## BaTeSe2 in C2/c, (001) surface, 14.4 Å film
HSE12 results
EA: 4.1 eV

## Zr5NiSb3 in P63/mcm, Sc substituting for Zr (8-fold site), 1 in 20
LDA results
N(E) within ~0.4 eV of EF: 0.696 states/eV per atom

## intermetallic CoPtNi3Al3 in P4mm, tetragonal
r²SCAN results
V/N: 12 A^3/atom

## cesium platinum oxide (Cs3PtO4) in I4/mmm, tetragonal, (100) facet, t_film = 10.1 Å
r²SCAN results
N(E) within ~0.2 eV of EF: 1.427 states/eV per atom

## calcium rhodium silicide (CaRhSi) in P4/nmm, tetragonal, (100) facet, t_film = 8.2 Å
r²SCAN results
N(E) within ~0.2 eV of EF: 0.434 states/eV per atom

## In3GaN2As2 in Amm2, Si substituting for Ga, 1 in 4
r²SCAN results
N(E) within ~0.4 eV of EF: 0.096 states/eV per atom

## Fe2P2O7 in P21/c
r2SCAN+rVV10 results
V/N: 11 A^3/atom
measured: volume = 10.37 Å³/atom (296 K, diffraction)

## alpha-CTa2 in P-3m1, trigonal, iridium atom occupying a tantalum lattice site (Ir_Ta), substitution level 1/18
HSE06 results
remark: doubtful: it includes the strain energy of another functional's geometry
substitution energy E_sub: 2.1 eV

## tantalum selenide (Ta2Se) in P4/nmm, tetragonal, germanium atom occupying a tantalum lattice site (Ge_Ta) (13-fold site), substitution level 1/16
r2SCAN+D3(BJ) results
lattice constant a: 3.379 angstrom
lattice parameter c: 9.917 angstrom
average distance from the dopant site to its 13 nearest neighbors: 2.997 angstrom
volume change per atom: 0.943 %

## Ta4NbGe3 in I4/mcm, (001) surface, 11.4 Å film
r²SCAN results
workfunction: 4.2 eV

## Cs2IrCl4Br2 in I4/mmm
MACE-MPA-0 (machine-learned potential) results
bulk modulus K: 8 GPa

## strontium aluminum oxide (Sr2AlO4) in I4/mmm, tetragonal
MACE-MPA-0 (machine-learned potential) results
bulk modulus K: 101 GPa